A neutral Ge vacancy (site 2 of 2) in ordered Ge₂.₅Si₀.₅N₄ [I4̄] (28-atom host supercell) was studied in RPBE, where its total spin moment ms of the cell equals 4 μ_B and its maximum site-projected spin moment equals 0.262 μ_B.
Br substituting for Se (3-fold site) in Chevrel-phase Mo6InSe8 [R-3] (1 in 16) was studied in PBEsol, where its lattice constant a equals 9.440 angstrom, its c-axis lattice parameter equals 11.95 angstrom, its mean dopant–neighbour distance over the 3 closest atoms equals 2.549 angstrom and its ΔV_atom/V_atom equals 0.783 %.
Within PBEsol, N on the O site in Ag₂O [P4₂/nnm] (-0.8% equibiaxial strain parallel to (001), N doping level 12.5%) (remark: doubtful) is found to have a c-axis lattice parameter of 4.734 angstrom.
Within r2SCAN+rVV10, a nanosheet of NbWS₂Se₂ [Pm] (2 monolayers) is found to have a cleaving energy of 0.41 J/m².
A neutral Si vacancy (next to 2 Ge and 2 Si) in SiGe [Cm] (36-atom cell) was studied in HSE06 (remark: doubtful), where its total spin moment ms of the cell equals 2 μ_B.
The (010) facet of Ga₃P₂As [Imm2] (17.8 Å thick layer) was studied in RPBE (remark: doubtful: it includes the strain energy of another functional's geometry), where its specific surface energy equals 0.62 J/m².
In substituting for Si (site 5 of 5) in SiSn [Cm] (1 in 15) was studied in r2SCAN, where its computed gap between the highest occupied and lowest unoccupied levels equals 0.000 eV.
The (001) facet of Hf₃CN₂ [Immm] (9.6 Å thick layer) was studied in LDA, where its electron work function equals 2.79 eV.
chalcopyrite GaP₀.₅As₀.₅ [I4̄2d] was studied in r2SCAN+D3(BJ)-ATM, where its static relative permittivity equals 12.2.
A neutral S vacancy in Ba2Li2CS [P-6m2] (24-atom cell, from the pure elements) was studied in LDA (remark: doubtful: it includes the strain energy of another functional's geometry), where its energy of formation equals 4.80 eV.
Hf₃NbN₄ [C2/m] was studied in SevenNet-0 (machine-learned potential), where its G_VRH equals 94.51 GPa, its aggregate Young's modulus Y (VRH) equals 257.1 GPa and its Poisson's ratio (Voigt–Reuss–Hill average) equals 0.360.
The (100) facet of LaSi₂TaO₈ [I4̄m2] (6.9 Å thick layer) was studied in HSE06, where its computed band gap equals 4.73 eV.
Within PET-OMat-S (machine-learned potential), the (112̄0) facet of GaVGe₂ [P3m1] (4.1 Å thick layer) is found to have a specific surface energy of 0.54 J/m².
Within r2SCAN, a neutral N vacancy (6-fold site) in MgHf₂N₃I [P4/mmm] (28-atom host supercell) is found to have an electronic DOS in a window of about ±0.4 eV centered on the Fermi energy of 0.221 states/eV per atom.
A sheet of InGaSeTe [P3m1] (2 layers) was studied in PBE+D3(BJ), where its electron effective mass m* equals 0.12 m_e.
Cs substituting for K in KNbO2S [P4mm] (1 in 6) was studied in PBE, where its lattice constant a equals 3.850 angstrom, its c-axis lattice parameter equals 6.572 angstrom, its mean dopant–neighbour distance over the 8 closest atoms equals 3.151 angstrom and its ΔV_atom/V_atom equals 2.889 %.
Within r2SCAN, fluorite-type PtAl₂ is found to have a formation enthalpy of -0.98 eV/atom. As measured, it has a formation enthalpy of -0.8706 eV/atom (quoted from the de Boer and Pretorius compilations).
Ga₆PAs₅ [P3m1] was studied in HSE06, where its computed largest gap near EF equals 1.580 eV and its computed gap between the highest occupied and lowest unoccupied levels equals 1.580 eV.
Hf on the Zr site in ordered Ba₀.₅Sr₀.₅ZrO₃ [I4̄2m] (1/8 substitution) was studied in HSEsol, where its computed largest gap near EF equals 5.002 eV and its computed gap between the highest occupied and lowest unoccupied levels equals 5.002 eV.
ordered Hf₀.₅Ti₀.₅Si₂ [Amm2] was studied in PET-OMat-S (machine-learned potential), where its volume equals 15.4 Å^3/atom.
ordered Zn₀.₅Cd₀.₅Se [R3m] was studied in PBEsol, where its lattice constant a equals 4.132 angstrom, its c-axis lattice parameter equals 20.45 angstrom, its ρ equals 5.532 g cm⁻³, its average nearest-neighbor distance ⟨dNN⟩ equals 2.490 angstrom and its minimum nearest-neighbour distance equals 2.433 angstrom.
Zn2SSe [R3m] was studied in PBE+D3(BJ) (remark: doubtful: it includes the strain energy of another functional's geometry), where its formation enthalpy equals -0.75 eV/atom.
Hf on the Sc site in ScRu₃C [Pm3̄m] (dopant: Hf, 25%) was studied in r2SCAN, where its electronic DOS in a window of about ±0.4 eV centered on the Fermi energy equals 0.486 states/eV per atom.
A nanosheet of W₃S₅Te [Cm] (2 monolayers) was studied in HSE06@PBE (remark: doubtful), where its CBM depth below vacuum equals 3.14 eV.
ordered Hf₀.₅Ti₀.₅Mo₀.₅W₀.₅O₄ [Pm] was studied in SCAN, where its electronic DOS in a window of about ±0.4 eV centered on the Fermi energy equals 0.316 states/eV per atom, its spin polarisation near the Fermi level equals 54.02 % and its maximum site-projected spin moment equals 1.900 μ_B.
The (111) facet of diamond cubic Si [Fd3̄m] (slab thickness 9.4 Å, H-passivated) was studied in HSE06@PBE, where its computed band gap equals 1.75 eV. When bulk Si (crystalline, Fd-3m) is measured, the band gap is 1.1 eV.
The (110) facet of PtPd [I4₁/amd] (5.6 Å thick layer) was studied in rev-vdW-DF2 (remark: doubtful: it includes the strain energy of another functional's geometry), where its specific surface energy equals 2.22 J/m².
Within HSE06, the (111) facet of vacancy-ordered double perovskite Cs₂TeCl₆ (12.5 Å thick layer) is found to have a computed Eg^dir of 3.767 eV.
Within PBE, Au5Sn [R32] is found to have a lattice constant a of 5.187 angstrom and a c-axis lattice parameter of 14.56 angstrom. As measured, Au5Sn (R32) has a = 5.092, c = 14.333 Å (diffraction).
Sb on the Nb site in NbO [Pm3̄m] (1/12 substitution) was studied in PBEsol, where its substitution energy E_sub equals 3.84 eV.
ordered Hf₀.₇₅Ti₀.₂₅Si₂ [C222] was studied in PET-OMat-S (machine-learned potential), where its G_VRH equals 89.45 GPa, its aggregate Young's modulus Y (VRH) equals 218.8 GPa, its maximum zone-centre vibrational frequency of the computational cell equals 368.7 cm-1 and its mixing enthalpy with respect to Fddd TiSi₂ and Fddd HfSi₂ equals 15.25 meV/atom.
Within r2SCAN, a neutral Rb vacancy in RbLaS2 [R-3m] (28-atom cell) is found to have a total spin moment ms of the cell of 0.908 μ_B and a maximum site-projected spin moment of 0.081 μ_B.